| formula | space group | system | functional | result | observed |
|---|---|---|---|---|---|
| LaB6 | Pm-3m | pressurized to 6 GPa | DFT-r2SCAN | lattice constant a 4.109 Å; density 4.877 g/cm³; mean distance to the nearest neighbour 1.836 Å; shortest distance from B to its first shell of neighbours 1.639 Å; longest distance from B to its first shell of neighbours 1.746 Å; change in volume -3.101 % | LaB6 (Pm-3m) at ambient pressure: density = 4.73 g/cm³; LaB6 (cubic hexaboride, Pm-3m) at ambient pressure: a = 4.156 Å (300 K, neutron powder diffraction) |
| Ta3HfSi4 | Pmmm | pressurized to 20 GPa | DFT-PBEsol | lattice constant a 3.504 Å; lattice constant b 4.442 Å; lattice constant c 7.363 Å; density 12.08 g/cm³; mean distance to the nearest neighbour 2.535 Å; shortest distance from Hf to its first shell of neighbours 2.559 Å | - |
| NbTa4C5 | R-3m | - | DFT-PBE | lattice constant a 3.165 Å; lattice constant c 38.76 Å; density 12.98 g/cm³; mean distance to the nearest neighbour 2.234 Å | - |
| ScGaIn2N4 | P3m1 | - | DFT-PBEsol | lattice constant a 3.436 Å; lattice constant c 11.07 Å; density 5.874 g/cm³; mean distance to the nearest neighbour 2.053 Å | - |
| CaB2SnO6 | R-3 | at 12 GPa | DFT-PBE | lattice constant a 4.831 Å; lattice constant c 15.44 Å; density 4.414 g/cm³; mean distance to the nearest neighbour 1.532 Å; shortest distance from Ca to its first shell of neighbours 2.293 Å; longest distance from Ca to its first shell of neighbours 2.293 Å | CaB2SnO6 (nordenskioldine, R-3) at ambient pressure: a = 4.85 Å; CaB2SnO6 (nordenskiöldine, R-3) at ambient pressure: density = 4.2 g/cm³ |
| RbMnSn4 | Pnma | - | DFT-PBE | lattice constant a 8.889 Å; lattice constant b 4.508 Å; lattice constant c 19.61 Å | - |
| SnBi2CaO6 | R-3 | - | DFT-PBE | lattice constant a 6.099 Å; lattice constant c 14.50 Å; density 7.173 g/cm³; mean distance to the nearest neighbour 2.174 Å; shortest distance from O to its first shell of neighbours 2.103 Å; longest distance from O to its first shell of neighbours 2.500 Å | - |
| Zn10SSe8Te | Cm | - | DFT-PBEsol | lattice constant a 28.46 Å; lattice constant b 4.006 Å; lattice constant c 8.008 Å; density 5.311 g/cm³; mean distance to the nearest neighbour 2.424 Å; β of the conventional cell 98.09 ° | - |